## Cu3Au-type Pt3Cd
DFT-LDA results
average DOS within approximately ±0.2 eV of the Fermi level: 0.883 states/eV per atom
average electron speed at the Fermi level: 4.471 10⁵ m/s

## CaSnSi2O7 [C2, no. 5]
DFT (PBEsol) results
remark: doubtful
hole effective mass (harmonic mean over directions): 2.803 mₑ

## V2MoAu [P4/nmm]
DFT (PBEsol) results
average volume per atom: 15 Å³/atom

## Ge2AlTaO6 [Pmm2, no. 25]
HSE06 hybrid DFT results
calculated band gap: 2.9 eV

## double perovskite strontium aluminum niobate, uniaxial ε_[110] = +1.6%, ε_⊥ = 0
r²SCAN+D3(BJ)-ATM results
frequency of the lowest Γ-point optical mode (negative values denote imaginary frequencies): 26.81 cm^-1
direction-averaged optical dielectric constant: 4.237
n_∞ (orientational average): 2.058

## RbAs [Cmcm, no. 63]
HSE03 results
calculated band gap: 0.0 eV

## CuAsS [P-3m1, no. 164], -1.6% equibiaxial strain in (10-10)
MACE-MPA-0 (machine-learned potential) results
average volume per atom: 20 Å³/atom
measured: unstrained CuAsS (Pnma): volume = 19.35 Å³/atom (298 K, diffraction)

## Zr2TiSSe5 [Cm, no. 8]
rVV10 results
frequency of the lowest Γ-point optical mode (negative values denote imaginary frequencies): -71.80 cm^-1

## Na2InAlSe2S2 [C2]
r2SCAN meta-GGA results
average volume per atom: 26 Å³/atom

## Co3Zn [P-6m2, no. 187]
r2SCAN meta-GGA results
average volume per atom: 11 Å³/atom

## Na4AgCl5 [R-3m, no. 166]
PBEsol0 results
remark: without LO-TO splitting
highest Γ-point phonon frequency: 253 cm^-1

## ordered Mg0.5Zn0.5S0.25Se0.75 [R3m, no. 160]
GW (G0W0@HSE06) results
calculated min. direct gap: 3.377 eV

## Ti6IrBi [Pm-3]
HSE06 hybrid DFT results
average DOS within approximately ±0.2 eV of the Fermi level: 0.436 states/eV per atom

## Sn4P5N3 [R3, no. 146]
r2SCAN meta-GGA results
calculated band gap: 0.0 eV

## ordered Al0.25Ga0.75P0.25As0.25Sb0.5 [Pm, no. 6]
HSE03 results
average volume per atom: 25 Å³/atom

## ordered Ga0.5Al0.5BN2 [Cm, no. 8], under biaxial strain of -2.4% in the (100) plane, other dimensions fixed
TPSSh results
calculated min. direct gap: 4.964 eV

## ordered Mg0.5Zn0.5PbBr4 [C2/m, no. 12]
r²SCAN+D3(BJ) results
conduction-band effective mass: 0.60 mₑ

## LiScSTe [P3m1, no. 156], in the LiLuSTe lattice
LDA+SOC results
frequency of the lowest Γ-point optical mode (negative values denote imaginary frequencies): 109.3 cm^-1

## La6Sc2SO [Fm-3m, no. 225]
DFT (PBEsol) results
average DOS within approximately ±0.4 eV of the Fermi level: 1.232 states/eV per atom
Voigt–Reuss–Hill shear modulus: 27.66 GPa
E_VRH: 71.25 GPa
highest Gamma-point phonon wavenumber of the calculated cell: 343.8 cm^-1
isotropic Poisson ratio (VRH): 0.288
isotropic aggregate V_P: 4.085 km s⁻¹

## KAgPtF6 [P312, no. 149], in the RbAgPtF6 lattice
DFT (PBEsol) results
frequency of the lowest Γ-point optical mode (negative values denote imaginary frequencies): 37.77 cm^-1
direction-averaged optical dielectric constant: 2.359
n_∞ (orientational average): 1.536
double refraction (n_e − n_o): -0.174

## MgTlO6I [P312]
mTASK results
calculated min. direct gap: 1.891 eV

## Y2LuAlO6 [R-3, no. 148], +1% equibiaxial strain in (10-10)
HSE06+BSE results
n at 589 nm including e–h interaction: 2.080

## HfV2Rh9 [P-3m1, no. 164], -0.8% equibiaxial strain in (0001)
HSE06 hybrid DFT results
calculated band gap: 0.0 eV

## ScTiO [P4/nmm, no. 129]
LAK results
calculated band gap: 0.0 eV

## gallium(III) phosphate [I-4, no. 82], ε_[110] = +1.5%, uniaxial
PBEsol+D3 results
average volume per atom: 14 Å³/atom
measured: unstrained GaPO4 (P3121): volume = 12.60 Å³/atom (173 K, diffraction)

## Sc2InN3 [I4/mmm, no. 139], +0.75% equibiaxial strain in (001)
DFT (PBEsol) results
calculated min. direct gap: 0.500 eV

## HfCuSn [P4/nmm, no. 129]
optPBE-vdW results
average DOS within approximately ±0.2 eV of the Fermi level: 0.400 states/eV per atom

## Ge2N2O [Cmc2_1, no. 36], +1.6% equibiaxial strain in (001)
r2SCAN meta-GGA results
calculated band gap: 3.2 eV

## Mg3TiAg4 [P4/mmm, no. 123]
SOGGA results
average volume per atom: 17 Å³/atom

## Ru5CoAl6 [P4/mmm]
r2SCAN meta-GGA results
average DOS within approximately ±0.4 eV of the Fermi level: 0.680 states/eV per atom

## ordered Si0.5Ge0.5 [P3m1, no. 156], P = 4.5 GPa
GW (G0W0@PBEsol) results
calculated band gap: 0.9 eV
measured: Si0.5Ge0.5 (alloy, amorphous): optical gap = 1.43 eV (film, hydrogenated a-Si,Ge:H, about 50 at.% Ge, magnetron sputtered, Tauc plot)

## CV2 [P-3m1], +1.2% uniaxial strain along [11-20]
MS-B86bl results
average DOS within approximately ±0.2 eV of the Fermi level: 0.500 states/eV per atom
average electron speed at the Fermi level: 2.853 10⁵ m/s
energy relative to the unstrained structure: 2.572 meV atom⁻¹
uniaxial stress σ (positive in tension): -0.644 GPa